crystal, symmetry, case, method, remark, calculated electronic band gap [eV], expt.
L10 NiFe, P4/mmm, at 15 GPa, PBE, -, 0.00, -
Mg3SeTe2, Imm2, "ε_[100] = +3%, uniaxial", PBE, -, 2.29, -
lithium cobalt manganese oxide Li2CoMn3O8, R3m, -, PBEsol, -, 0.00, -
InGaPAs, R3m, -, WC, doubtful: the gap is so narrow that the bands may be crossed or inverted, 0.06, -
WMoS2Te2, P3m1, -1.5% isotropic strain within the (0001) plane, PBE0@PBE, -, 1.19, -
sulphur, P3_121, -, PBE+D3(BJ), -, 1.84, S (Fddd): band gap 2.5 eV
dipotassium monofluorophosphate, Pnma, "ε = +2.4% along [100], all other strain components zero", HSE06@PBE, -, 6.35, -
KNiPS4, P4_2/mnm, "+3% biaxial strain parallel to (001), zero out-of-plane strain", HSEsol, -, 2.85, -
copper(II) oxide, R-3m, lattice parameters set to NiO values, LDA, -, 0.00, -
Zn7SSe6, Imm2, "ε_[100] = +2.4%, uniaxial", PBEsol, -, 1.23, -
t-zirconium dioxide, -, +2% isotropic strain within the (001) plane, GW (G₀W₀@PBE), -, 5.03, "unstrained ZrO2 (tetragonal, P42/nmc): band gap 5.8 eV"
bismuth indium gallium oxide BiInGa2O6, R3, -, PBE0@PBE, -, 3.65, -
Sn6O, P-31m, -, LDA, -, 0.00, -
cesium lead triiodide, Pm-3m, -, HSE06, -, 1.67, -
ordered Al0.5Ga1.5O3, Cm, -, TPSS, -, 2.82, "Al0.5Ga1.5O3 (alloy, monoclinic beta, C2/m): band gap 5.15 eV (film, XPS energy loss onset)"
In4N3As, Amm2, -2% isotropic strain within the (010) plane, PBEsol, -, 0.00, -
Ba2ZrTiO6, P4/mmm, -, rSCAN, -, 2.23, "Ba2ZrTiO6 (alloy, Pm-3m): band gap 3.3 eV (diffuse reflectance)"
titanium molybdenum nitride TiMoN2, Pmm2, -1% isotropic strain within the (100) plane, LDA, -, 0.00, -
NaLiAu2Te2, P-3m1, -, LDA, -, 0.00, -
intermetallic MnZnPd2, Pmmm, -, PBEsol, -, 0.00, -
rubidium lithium vanadium sulfide Rb2LiVS4, Fddd, -, PBE, -, 1.58, -
ordered MgS0.5Se0.5, P-4m2, -1% isotropic strain within the (001) plane, HSE06, -, 3.83, -
MoH, P42/mmc, -, r2SCAN, -, 0.00, -
HfSiC2, P3m1, "-1.5% biaxial strain parallel to (11-20), zero out-of-plane strain", HSE06, -, 1.53, -